| compound | symmetry | system | functional | result | measured |
|---|---|---|---|---|---|
| monoclinic Fe4Al13 | - | - | RPBE | E_f -0.30 eV per atom | - |
| A15 Cr3Ga | Pm-3n, #223 | - | LAK | spin moment of chromium 3.12 Bohr magnetons | - |
| scheelite-type CaWO4 | - | - | rVV10 | bulk modulus B 84 GPa | bulk modulus 76.5 GPa (scheelite, single crystal, 298 K, adiabatic) |
| inverse spinel MgFe2O4 | Imma, #74 | - | DFT (r2SCAN) | spin moment of iron 3.78 Bohr magnetons | MgFe2O4 (spinel, Fd-3m): ordered moment 2.48 μB (for Fe, Fe3+ on octahedral B site, 14 mol% Mg on A sites, neutron diffraction) |
| scheelite SrWO4 | - | - | PBE+D3 | static dielectric constant 9.3 | static permittivity 8.1 (scheelite, ceramic, at microwave frequency) |
| fluorite-type AuGa2 | - | - | LAK | single-crystal elastic constant C33 74.4 GPa; single-crystal elastic constant C44 28.3 GPa; single-crystal elastic constant C66 28.3 GPa | - |
| BaPd(IO3)4 | P1, #1 | - | optB86b-vdW | mean atomic volume 16.1 Å3/atom | volume 16.60 Å³/atom (293 K, diffraction) |
| beta-AgI | P63mc | - | DFT (PBE) | bulk modulus B 26 GPa | bulk modulus 24 GPa (β) |
| rock-salt EuSe | Fm-3m, #225 | - | hybrid DFT (HSE06) | total magnetic moment per atom 3.50 μB/atom | saturation moment per atom 3.38 μB |
| wulfenite (PbMoO4) | I4_1/a, #88 | at the r2SCAN geometry | GLLB-SC | calculated bandgap energy 4.12 eV | - |
| claudetite (As2O3) | - | - | PBE+D3 | E_f -1.19 eV per atom | formation enthalpy -655.67 kJ/mol (claudetite, 298.15 K) |
| Cs2Hg6S7 | P42nm | on the r2SCAN+rVV10 structure | HSE06 with spin-orbit coupling | calculated Eg^dir 1.52 eV | band gap 1.63 eV (single crystal, direct, undoped) |